Computed values

Within HSE03, BiLaO3 (R3c) (pressure: 5 GPa) is found to have a theoretical smallest direct gap of 4.173 eV.
When PdSr (Cmcm) is measured, a = 4.19, b = 11.31, c = 4.52 Å (on the paper's own axes). Within r2SCAN meta-GGA, PdSr (Cmcm) is found to have a density of 5.911 g/cm³, a mean distance to the nearest neighbour of 2.981 Å, a lattice constant a of 4.248 Å, a lattice constant b of 11.34 Å, a lattice constant c of 4.527 Å and a mean distance from the Pd site to its 9 nearest neighbours of 3.113 Å.
ordered In0.5Ga0.25Al0.25O (P-3m1) was studied in PBE+U, where its theoretical band gap equals 0.00 eV.
In the lab, unstrained GaMnNi2 (Fm-3m) shows a saturation moment per atom of 1.04 μB. GaMnNi2 (I4/mmm) (-1.5% axial strain in the [100] direction) was studied in DFT (PBEsol), where its magnetic moment equals 1.00 μB per atom.
Experiment gives unstrained CsAgF3 (I4/mcm) a volume of 17.94 Å³/atom (diffraction). Within DFT (PBEsol), CsAgF3 (I4/mcm) (+2.4% biaxial strain in the (001) plane) is found to have a volume of 17.7 Å³ per atom.
In the lab, AlSb (F-43m) shows a volume of 28.86 Å³/atom (diffraction). AlSb (Immm) was studied in WC, where its volume equals 22.6 Å³ per atom.
Within DFT (PBEsol), BiTiO3 (Pm-3m) is found to have a volume of 12.0 Å³ per atom.
Within vdW-DF-C09, NbWN2Cl2 (Cm) (+1.2% biaxial strain in the (100) plane) is found to have a theoretical band gap of 0.00 eV.